DFT results

When SnSiO4 (P-1) is calculated with r²SCAN, the energy of formation is -2.35 eV per atom.
When ordered In0.25Ga0.75Se (P3m1, #156) (carriers: holes) is calculated with PBEsol, with HSE06's band energies, the hole mobility from full matrix elements, along the best axis is 230 cm²/(V s), the hole mobility in the basal plane, where the crystal is tetragonal, trigonal or hexagonal is 34 cm²/(V s), the hole mobility along c, where the crystal is tetragonal, trigonal or hexagonal is 230 cm²/(V s), the weighted hole mobility, the mobility times the density-of-states mass to the power 3/2 is 61 cm²/(V s), the momentum relaxation time of holes is 24 fs and the size of the Seebeck coefficient with 10¹⁸ holes per cm³, by that model is 410 μV/K.
We ran r2SCAN+rVV10 on Ga8Ge2As8H9Cl8F (P3m1, #156) and found that its volume is 20.9 Å³ per atom.
When the (110) surface of Sr3In4Ga2As6 (P2/m) is calculated with r²SCAN, the surface energy is 0.59 J/m².
We ran r²SCAN on the (012) face of CuSeF (P-1, #2) and found that its work function is 5.40 eV.
We ran HSE on Ga3SbP2 (Imm2, #44) and found that its net moment is 0.00 μB per atom.
We ran r2SCAN, from the Fermi surface on AcB4 (P4/mbm, #127) and found that its mean plasma frequency is 2.69 eV.
When Ti3NbN4 (P63/mmc) is calculated with r²SCAN, the spread of the superconducting gap over the Fermi surface in r2SCAN, with any correction for spin-orbit coupling is 43 %, the London penetration depth without defects in r2SCAN, with any correction for spin-orbit coupling is 63 nm, the coherence length without defects in r2SCAN, with any correction for spin-orbit coupling is 15 nm, the product of λ and the phonons' mean square energy in r2SCAN, with any correction for spin-orbit coupling is 1484 meV² and the logarithmic mean energy of the phonons that couple in r2SCAN, with any correction for spin-orbit coupling is 32.7 meV.
When the (10-13) face of Zr7B2N6 (P-3m1, #164) is calculated with r²SCAN, the surface energy is 2.06 J/m².
When TiNiCu2O4 (C2/c, #15) is calculated with r2SCAN+U, the largest atomic moment is 1.67 μB, the magnetisation is 0.00 T and the lead of parallel spins over the best other order is -2 meV per magnetic atom.
In experiments on WSi2 (I4/mmm), the volume is 13.48 Å³/atom (diffraction). We ran r²SCAN on tungsten silicide (P6222, #180) and found that its volume is 13.4 Å³ per atom.
When Ni2MgGe (Fm-3m, #225) is calculated with r²SCAN, the volume is 12.5 Å³ per atom.
We ran r²SCAN on CuSrLiSiS4 (Pc, #7) and found that its density is 3.11 g/cm³, its energy above competing phases is 36 meV/atom and its cohesive energy is 4.24 eV/atom.
When the (0001) face of BiSbAsTe3SI (R3m, #160) is calculated with r2SCAN+rVV10, the surface energy is 0.15 J/m².
When Sn2YLaO7 (Imma, #74) is calculated with r²SCAN, the net moment is 0.00 μB per atom.
When gold diantimonide (Pa-3, #205) is calculated with r²SCAN, the bulk modulus is 81 GPa.